MgCrF6 [R-3]
functional: OFR2
maximum local spin moment: 1.855 Bohr magnetons

NiHgC6N6 [Fm-3m]
functional: SG4
bulk elastic modulus: 48 GPa

Ag3In5 [Pmmm]
functional: r2SCAN+SOC
electronic density of states near the Fermi level (within about 0.2 eV): 0.330 states/eV per atom

ordered InAs0.5P0.5 [P4/mmm]
functional: vdW-DF3-opt2
remark: doubtful: it includes the strain energy of another functional's geometry
relative energy vs. P4/nmm ordering: 5.444 meV atom⁻¹

TaW3Si8 [C2/m]
functional: r2SCAN
a: 9.108 angstrom
b lattice parameter: 9.129 angstrom
cell parameter along the c axis: 4.553 angstrom
calculated density: 9.680 g/cm^3
mean NN distance: 2.617 angstrom
β angle of the conventional unit cell: 119.8 °

ordered Rb1.5Na0.5AgBi [Pm]
functional: PBEsol
lowest optical phonon frequency at Γ (imaginary shown as negative): 39.50 cm⁻¹

Mn3Pt4Ni [Cmmm]
functional: r2SCAN
electronic density of states near the Fermi level (within about 0.4 eV): 0.558 states/eV per atom
maximum local spin moment: 3.898 Bohr magnetons

2H-NbSe2 [P63/mmc]
functional: HSE06+D3(BJ)
cell volume per atom: 21 A^3/atom
observed: volume 21.44 Å³/atom (diffraction)

C10F4N4S4 [P21/c]
functional: SCAN+rVV10
CBM effective mass: 4.61 m_0

ReCl6 [P-31m], +2% biaxial strain in the (0001) plane, other dimensions held
functional: PBEsol+SOC
electronic density of states near the Fermi level (within about 0.2 eV): 0.689 states/eV per atom
maximum local spin moment: 0.587 Bohr magnetons
largest orbital moment magnitude on any atom: 0.188 Bohr magnetons

TaZn3 [I4/mmm]
functional: MACE-MPA-0 (machine-learned potential)
elastic stiffness coefficient c44: 78.35 GPa
Hill-averaged Poisson ratio: 0.296
longitudinal acoustic velocity (polycrystalline average): 4.769 km/s
transverse wave speed c_T in a polycrystalline solid: 2.567 km/s
Debye temperature from elastic constants: 343.3 K

LaCoGa5 [P4/mmm]
functional: LDA
remark: doubtful: it includes the strain energy of another functional's geometry
E_form: -0.5 eV atom⁻¹

Cd2LaAuTe4 [P2/m]
functional: r2SCAN
E_form: -0.7 eV atom⁻¹

BaLa2Fe [R-3m]
functional: PBEsol
lowest optical phonon frequency at Γ (imaginary shown as negative): -80.19 cm⁻¹

trigonal Se [P3121], +4.5% uniaxial strain along [11-20]
functional: vdW-DF2
remark: doubtful
hole conductivity effective mass (directional harmonic mean): 0.467 m_0
observed: unstrained Se (trigonal, P3121): hole mass 1.4 m_e (density-of-states)

KTlInTiCl6 [R3], +1% biaxial strain in the (11-20) plane
functional: HSE06
cell volume per atom: 31 A^3/atom

Ba3Al2In4 [C2/m]
functional: r2SCAN
electronic density of states near the Fermi level (within about 0.2 eV): 0.462 states/eV per atom

ordered NbWS3.5Se0.5 [P3m1], +5.4% shear strain between [1-100] and [0001]
functional: r2SCAN+D3(BJ)
calculated bandgap energy: 0.0 eV

SnInO4 [I-4m2], -1.2% biaxial strain in the (110) plane
functional: r2SCAN
a: 4.072 angstrom
cell parameter along the c axis: 10.35 angstrom
calculated density: 5.762 g/cm^3
mean NN distance: 2.059 angstrom
shortest In–neighbor distance in the first coordination shell: 2.108 angstrom
longest In bond length in the first coordination shell: 2.238 angstrom

Mg3La4Ge [P4/mmm], +1.5% biaxial strain in the (110) plane
functional: HSE12s
calculated bandgap energy: 0.0 eV

ordered In0.75Al0.25Sb0.75P0.25 [P3m1]
functional: r2SCAN+D3(BJ)
electronic density of states near the Fermi level (within about 0.2 eV): 0.033 states/eV per atom

SrFe2Se6 [P-31m]
functional: HSE06
remark: doubtful: the cell's symmetry or starting geometry may have kept it from a lower structure
electronic density of states near the Fermi level (within about 0.2 eV): 0.204 states/eV per atom
spin polarization near the Fermi level: -32.50 %
maximum local spin moment: 2.642 Bohr magnetons

In3Ga2AlP6 [Pm], +2.25% shear strain between [010] and [100]
functional: rSCAN
CBM effective mass: 0.13 m_0

ordered AgAl0.5In0.5S0.5Te1.5 [P1]
functional: SOGGA11-X
calculated smallest direct gap: 3.237 eV

NiB2O4 [C2/c], spins parallel
functional: PBE0-1/3
magnetization M: 0.3 μB/atom

NbCu2Al6 [Fmmm]
functional: MACE-MPA-0 (machine-learned potential)
lowest optical phonon frequency at Γ (imaginary shown as negative): -36.49 cm⁻¹

H3PO4 [Cm], at 4 GPa
functional: rev-vdW-DF2
cell volume per atom: 8 A^3/atom
observed: H3PO4 (P212121) at ambient pressure: volume 8.37 Å³/atom (295 K, diffraction)

SrAl6Zn4 [P-6m2]
functional: MACE-MPA-0 (machine-learned potential)
cell volume per atom: 18 A^3/atom

Ag3Sn [P63/mmc]
functional: SCAN
remark: doubtful: it includes the strain energy of another functional's geometry
E_form: 0.0 eV atom⁻¹
observed: Ag3Sn (ε, Pmmn): formation enthalpy -16.7 kJ/mol (298 K, nominal composition Ag0.744Sn0.256, tin solution calorimetry)

InAlWO6 [P-31c]
functional: r2SCAN
CBM effective mass: 1.03 m_0

Co3PtCu2 [Amm2], on the lattice of Co3NiCu2
functional: r2SCAN
magnetization M: 1.0 μB/atom

Fe2AlGe [Fmm2], spins alternating (001) planes
functional: r2SCAN
electronic density of states near the Fermi level (within about 0.4 eV): 0.770 states/eV per atom
maximum local spin moment: 0.225 Bohr magnetons